DFT results

formula & space group & functional & volume [A^3/atom] & experiment \\
\hline
AlInSb2 & F-43m & PBE+D3 & 32.8 & - \\
ZnTe (zinc telluride) & F4̄3m & r2SCAN & 28.6 & volume 28.22 Å³/atom (diffraction) \\